When SrPb4Bi5Cu5O10Se5 (space group P4/n) is calculated with r²SCAN+rVV10, the isolated-layer ionization energy IE (work function if metallic) is 2.13 eV, the vacuum level offset ΔE_vac between the two sides of an isolated layer is 0.00 eV, the calculated bandgap difference ΔEg (isolated layer minus bulk crystal) is 0.20 eV, the 2D magnetization M2D of a freestanding layer is 0 μB per nm² and the exfoliation energy (E_exf) is 30.3 meV/Å^2. We ran r2SCAN meta-GGA on ThCr2Si2-type NdCo2Si2 (remark: 4f moments left out) and found that its magnetic moment is 0.00 μ_B/atom. When Ru2Pt3Au2 (space group Pnma) is calculated with r2SCAN meta-GGA, the magnetic moment is 0.00 μ_B/atom. When CuAu7(SeO3)8 (space group P1, triclinic) is calculated with HSE06 hybrid DFT, the calculated band gap is 1.22 eV. We ran r2SCAN meta-GGA on monoclinic SrAl2O4 and found that its magnetic moment is 0.00 μ_B/atom. We ran r2SCAN meta-GGA on YZr2 (space group P6/mmm, hexagonal) and found that its mean atomic volume is 25.7 Å3/atom. When CrV4MoO9 (space group P-3) is calculated with HSE06 hybrid DFT, the magnetic moment is 0.00 μ_B/atom. We ran the study of adsorption in HSE06 (starting from r²SCAN+rVV10's structures) on Sr4SiTeSe (100) (space group I212121, orthorhombic) (slab: large) (remark: at this coverage) and found that its adsorption energy E_ads of H at the HSE06 level is -0.09 eV. We ran HSE06 hybrid DFT on Bi3NbO7 (space group C2221, orthorhombic) and found that its calculated smallest direct gap is 3.19 eV, its calculated band gap including spin-orbit coupling is 2.87 eV, its D_calc is 8.48 g/cm3 and its E_compound − E_competing phases is 22 meV atom⁻¹. When Ba9Pd6O2 (space group R-3, rhombohedral) is calculated with r2SCAN meta-GGA, the D_calc is 6.03 g/cm3, the E_compound − E_competing phases is 50 meV atom⁻¹, the cohesive energy Ec is 3.89 eV/atom and the density of states at the Fermi energy is 0.63 per eV per atom. We ran r2SCAN meta-GGA on In6MoO12 (space group R-3, rhombohedral) and found that its formation energy per atom is -1.88 eV/atom. When NaSnN (space group P3m1, trigonal) is calculated with r²SCAN+rVV10, the mean atomic volume is 17.2 Å3/atom. Measurements on NaSnN (P63mc) find a volume of 17.44 Å³/atom (220 K, diffraction). When Cs6Pb5InBr18 (011) (space group P1, triclinic) is calculated with r²SCAN+rVV10, the surface formation energy is 0.20 J/m^2. When RaSnO3 (space group Pm-3m, cubic) (face: (0 0 1)) is calculated with r²SCAN+rVV10, the surface energy of the most stable (001) termination is 0.71 J/m^2. We ran r2SCAN meta-GGA on ScNbC2 (space group I41/amd) and found that its calculated band gap is 0.00 eV. When Be2GaVN4 (110) (space group I-42m, tetragonal) is calculated with r2SCAN meta-GGA, the surface formation energy is 2.08 J/m^2.